Simulation summary

Calculations on the (001) face of W$_2$Mo (No. 63) (11.1 Å thick) with LDA (VWN) (remark: doubtful) yield a DOS within ~0.2 eV of E$_F$ of 0.737 states/eV per atom.
With PBEsol+SOC, we obtain for the (110) face of half-Heusler HoNiBi (4.5 Å thick) a work function φ of 3.4 eV.
Calculations on a neutral yttrium-on-aluminum antisite (12-fold site) in YMn4Al8 (I4/mmm) (26-atom supercell) with HSE06 yield a DOS within ~0.4 eV of E$_F$ of 0.347 states/eV per atom.
With LDA, we obtain for Ni6AgIn4Bi (Imm2) a DOS within ~0.4 eV of E$_F$ of 0.569 states/eV per atom.
Calculations on Sn$_2$InSbTe$_5$ (No. 4) with rVV10 (remark: doubtful) yield a hole effective mass m$_h$* harmonically averaged over directions of 0.346 m_e.
Calculations on Sb2Se2Te (R3m) with r2SCAN+D3(BJ) yield a cell length a of 4.111 Å and a unit-cell parameter c of 29.56 Å. In experiments on it, a = 4.112, c = 29.495 Å (diffraction).
With DD-r2SCANH, we obtain for In$_2$Ga$_4$PAs$_5$ (No. 156) a computed largest gap near E$_F$ of 0.857 eV and a computed HOMO-LUMO gap of 0.857 eV.
Calculations on Ba$_4$Sr$_4$Si$_3$Ge (No. 215) with PET-MAD-S 1.6 (machine-learned potential) yield a transverse wave speed c$_T$ in a polycrystalline solid of 1.978 km s⁻¹ and an elastic-constant Debye temperature T$_D$ of 192.4 K.
Calculations on KRbU$_2$O$_6$ (No. 225) with r²SCAN yield a bulk modulus of 145 GPa.
With HSE06, we obtain for the (010) face of monoclinic TbHO$_2$ (3.6 Å thick) a computed bandgap of 3.8 eV.
Calculations on a neutral $\mathrm{Ga_{Al}}$ center (site 3 of 3) in Ga$_3$Al$_3$AsSb$_5$ (No. 156) (36-site supercell) with r²SCAN yield an average outward breathing displacement of the defect's nearest neighbours of 0.007 Å and a maximum displacement of a host atom from its unrelaxed position of 0.014 Å.
Calculations on Al$_2$SiGeO$_6$ (No. 157) with HSE06 yield a V/N of 11 Å^3/atom.
Calculations on Ti$_5$Sn$_3$ (No. 193) with HISS yield a DOS within ~0.4 eV of E$_F$ of 0.446 states/eV per atom.
With HSE06, we obtain for a (10$\bar{1}$0)-cut slab of CaAg$_2$In (thickness t ≈ 8 Å (ordered-cell indices), Cd substitution at the outermost Ag sites) a DOS within ~0.2 eV of E$_F$ of 0.383 states/eV per atom.
With SevenNet-0 (machine-learned potential), we obtain for a neutral $\mathrm{V_{S}}$ center (next to 4 Hg) in CdHg$_2$S$_3$ (No. 119) (30 atoms per supercell, pure elements as reference) a defect formation enthalpy ΔH$_f$ of 1.1 eV.
With r²SCAN, we obtain for Pt$_4$Co$_3$NiGa$_4$ (No. 2) a DOS within ~0.4 eV of E$_F$ of 0.438 states/eV per atom, a spin polarization around the Fermi energy of -28.49 %, a maximum local spin moment of 1.735 μB and an enthalpy of mixing ΔH$_{mix}$ from the C2/m end members PtNiGa and PtCoGa of -1.583 meV atom⁻¹.
Calculations on a neutral $\mathrm{Sb_{In}}$ center in InSb$_2$O$_4$Br (No. 123) (32 atoms per supercell, pure elements as reference) with HSE06 (remark: doubtful: it includes the strain energy of another functional's geometry) yield a defect formation enthalpy ΔH$_f$ of 2.1 eV.
With r2SCAN+SOC, we obtain for the (0001) surface of Pd2Ag7 (P-31m) (6.9 Å film) a work function φ of 4.6 eV.
With rev-vdW-DF2, we obtain for Sn2SiGeO6 (C2/m) (remark: doubtful) a hole effective mass m$_h$* harmonically averaged over directions of 0.471 m_e.
With rSCAN, we obtain for RhPt3 (Pm-3m) a DOS within ~0.4 eV of E$_F$ of 1.548 states/eV per atom.
Calculations on a neutral Br vacancy (site 3 of 3) in Sr4BiBr5 (C2/m) (30-atom cell) with r²SCAN yield a net spin magnetisation per cell of 1 μB and a maximum local spin moment of 0.058 μB.
Calculations on a $\mathrm{Sn_{In}}$ center in Mg$_8$Ag$_2$In (No. 44) (1/4 substitution) with optB88-vdW yield a DOS within ~0.4 eV of E$_F$ of 0.337 states/eV per atom.
Calculations on a $\mathrm{Mo_{Ta}}$ center in Ta$_2$Ni$_3$Zn (No. 194) (1/12 substitution) with HSE06 (remark: doubtful: the cells may differ in a second way, such as a distortion that only some of them made, so their differences needn't come from the stated change) yield a substitutional energy of 0.0 eV.
Calculations on a $\mathrm{Li_{Al}}$ center in L21 NbRu$_2$Al (1/8 substitution) with r2SCAN+rVV10 yield a DOS within ~0.4 eV of E$_F$ of 0.348 states/eV per atom.
With HISS+SOC, we obtain for the (100) face of Ag$_2$SnS$_2$Se (No. 36) (12.2 Å thick) a computed bandgap of 2.3 eV.
With HSE12+SOC, we obtain for CaPtAs (No. 26) a computed HOMO-LUMO gap of 0.152 eV.
Calculations on a $\mathrm{Bi_{V}}$ center in L12 VPd$_3$ (1/8 substitution) with AM05 (remark: not the ground state) yield a DOS within ~0.4 eV of E$_F$ of 0.958 states/eV per atom, a spin polarization around the Fermi energy of 65.57 %, a net spin magnetisation per cell of 8.823 μB and a maximum local spin moment of 1.618 μB.
Calculations on a $\mathrm{Pd_{Ni}}$ center in SrRuNiSi$_2$ (No. 119) (1/5 substitution) with HSE06 yield a DOS within ~0.4 eV of E$_F$ of 0.268 states/eV per atom.
Calculations on Zn4CuAg3 (R-3m) with SevenNet-0 (machine-learned potential) yield an enthalpy of formation of 0.0 eV atom⁻¹.
With r2SCAN+rVV10, we obtain for the (110) surface of Sc5CoAg4 (P4/mmm) (6.9 Å film) (remark: doubtful) a magnetic moment per atom of 0.1 μB/atom.
Calculations on a $\mathrm{Sb_{Sn}}$ center in Zr$_4$NiSn (No. 124) (1/4 substitution) with mBEEF yield a DOS within ~0.4 eV of E$_F$ of 1.113 states/eV per atom.
Calculations on La$_2$SbTe$_3$ (No. 129) with HSE06 (remark: doubtful) yield a DOS within ~0.4 eV of E$_F$ of 0.168 states/eV per atom.